Simulation summary

rMS-RPBEl gives LaBi2O4Br in No. 123 a calculated Eg (direct) of 1.927 eV. TASK gives rhombohedral Al4C3 in R-3m a calculated Eg (direct) of 2.704 eV. In the lab, MgZn3O4 (alloy, P63mc) shows a band gap of 3.83 eV (film, optical absorption). DSH gives MgZn3O4 in No. 6 a calculated Eg (direct) of 4.495 eV. DD-PBE0 gives RbK2ScCl6 in R-3 (+1.5% uniaxial strain along [11-20]) a calculated Eg (direct) of 8.225 eV. In the lab, MgZnO2 (alloy, P63mc) shows a band gap of 4.5 eV (film). DD-RSH-CAM gives MgZnO2 in No. 160 a calculated Eg (direct) of 5.008 eV. HSE06 gives Cd4STe3 in No. 38 a calculated Eg (direct) of 1.079 eV. HSE06 predicts that LaBiO2Te in I4mm has a calculated Eg (direct) of 1.794 eV. evGW0@PBEsol gives AlSiP in P3m1 (-1.5% uniaxial strain along [0001]) a calculated Eg (direct) of 2.581 eV.